Within MACE-MPA-0 (machine-learned potential), CaAs (calcium arsenide) in No. 189 (ε_[0001] = -0.5%, uniaxial) is found to have a volume per atom of 26 Å³ per atom. In the lab, unstrained CaAs (P-62m) shows a volume of 26.39 Å³/atom (diffraction).

Within PET-OMat-S (machine-learned potential), intermetallic CoPd4Ni2Cu in No. 99 is found to have a volume per atom of 13 Å³ per atom.

PbBeZn2Te4 (lead beryllium zinc telluride) in No. 156 was studied in DFT (PBEsol), where its volume per atom equals 30 Å³ per atom.

Ge4SSeTe2 in C2/m was studied in PET-OMat-S (machine-learned potential), where its volume per atom equals 24 Å³ per atom.

Within DFT (r2SCAN), ordered AlAs0.75Sb0.25 in No. 160 (ε_[0001] = -2%, uniaxial) is found to have a volume per atom of 24 Å³ per atom.

intermetallic Au7Ag2In2 in No. 12 (ε_[001] = +0.5%, uniaxial) was studied in DFT (r2SCAN), where its volume per atom equals 19 Å³ per atom.

Within GFN1-xTB (tight binding), WMo2S4Se2 in No. 156 (remark: doubtful: it relaxed to a cell whose proportions differ from the given one's by over 8%) is found to have a volume per atom of 19 Å³ per atom.

C5H12N2S in P21/c was studied in rVV10 (remark: doubtful: two programs disagree under rVV10), where its volume per atom equals 9 Å³ per atom. When it is measured, the volume is 9.82 Å³/atom (293 K, diffraction).

Within PET-MAD-S 1.6 (machine-learned potential), intermetallic Ag3Al5 in No. 8 is found to have a volume per atom of 16 Å³ per atom.

Within DFT (PBEsol), Mg3CdZn3O7 (magnesium cadmium zinc oxide) in No. 160 (under biaxial strain of +2.4% in the (0001) plane) is found to have a volume per atom of 13 Å³ per atom.

intermetallic VPdGa in No. 194 was studied in hybrid DFT (HSE06) (remark: not the ground state; doubtful), where its volume per atom equals 14 Å³ per atom.

Within PET-OMat-S (machine-learned potential), intermetallic CoAgAl2 in No. 225 is found to have a volume per atom of 14 Å³ per atom.

Within PET-OMat-S (machine-learned potential), intermetallic Ta2Pd in No. 140 is found to have a volume per atom of 18 Å³ per atom.

UAsS in P4/nmm was studied in DFT (PBEsol), where its volume per atom equals 19 Å³ per atom. In experiments on UAsS (P4/nmm), the volume is 20.18 Å³/atom (diffraction).

Ag2ZnSiSe2Te2 in C2 (+2% uniaxial strain along [100]) was studied in PET-MAD-S 1.6 (machine-learned potential), where its volume per atom equals 27 Å³ per atom.

Within MACE-MPA-0 (machine-learned potential), HfPdAgAl in F-43m is found to have a volume per atom of 17 Å³ per atom.